{"formula": "Mn5GeSi2", "sg": "Amm2, no. 38", "xc": "DFT-PBE", "maximum local spin moment [Bohr magnetons]": 2.940}
{"formula": "EuSr3Ta2O9", "sg": "P-3m1, no. 164", "xc": "PBE+U", "maximum local spin moment [Bohr magnetons]": 6.690}
{"formula": "Sr2GdIrO6", "sg": "R-3, no. 148", "xc": "PBE+U", "maximum local spin moment [Bohr magnetons]": 6.830}
{"formula": "NaMnF4", "sg": "P21/c, no. 14", "case": "spins alternating (001) planes", "xc": "DFT-PBE", "maximum local spin moment [Bohr magnetons]": 3.586, "energy relative to the FM-initialized state [meV per Mn atom]": 6.49, "observed": "NaMnF4 (P21/c): ordered moment = 3.52 μB (for Mn, at a low temperature, by neutron diffraction, on a powder)"}
{"formula": "PVO4", "sg": "Cmmm", "xc": "DFT (r2SCAN)", "maximum local spin moment [Bohr magnetons]": 1.305, "observed": "PVO4 (Cmcm): ordered moment = 0.8 μB (for V, 2 K, neutron powder diffraction)"}
{"formula": "CaMnAsBi", "sg": "I4/mmm, no. 139", "case": "+4.5% biaxial strain in the (001) plane, other dimensions held", "xc": "HSE03", "maximum local spin moment [Bohr magnetons]": 4.217}
{"formula": "SrNi2AuIn3", "sg": "Pmmn", "xc": "DFT-PBE", "maximum local spin moment [Bohr magnetons]": 0.000}
{"formula": "BaMn2As2", "sg": "I4/mmm, no. 139", "case": "+1% biaxial strain in the (001) plane, other dimensions held", "xc": "DFT (LDA)", "maximum local spin moment [Bohr magnetons]": 2.949, "observed": "unstrained BaMn2As2 (tetragonal ThCr2Si2-type, I4/mmm): ordered moment = 3.88 μB (for Mn, 10 K, neutron powder diffraction)"}
{"formula": "Li4Fe3CoO8", "sg": "C2/m, no. 12", "xc": "DFT (r2SCAN)", "maximum local spin moment [Bohr magnetons]": 4.120}
{"formula": "RbZrFeAs2", "sg": "I-4m2, no. 119", "case": "spins alternating (110) planes", "xc": "DFT-PBE", "maximum local spin moment [Bohr magnetons]": 2.718}
{"formula": "Rb3CrH6", "sg": "I4/mmm, no. 139", "xc": "DFT-PBEsol", "maximum local spin moment [Bohr magnetons]": 2.820}
{"formula": "Li2Ni11CdBi7", "sg": "Pm, no. 6", "xc": "DFT-PBE", "maximum local spin moment [Bohr magnetons]": 0.000}
{"formula": "MnCl2", "sg": "C2/m, no. 12", "case": "on the lattice of MnBr2", "xc": "rev-vdW-DF2", "maximum local spin moment [Bohr magnetons]": 4.439}
{"formula": "KTlCrO3", "sg": "Cmcm, no. 63", "xc": "DFT (r2SCAN)", "maximum local spin moment [Bohr magnetons]": 1.920}
{"formula": "FeWO3F2", "sg": "Cmcm, no. 63", "xc": "DFT (r2SCAN)", "maximum local spin moment [Bohr magnetons]": 3.660}
{"formula": "orthorhombic CrVO4", "sg": "Cmcm", "xc": "SCAN", "maximum local spin moment [Bohr magnetons]": 2.764, "observed": "ordered moment = 2.1 μB (CrVO4 type, for Cr, neutron diffraction)"}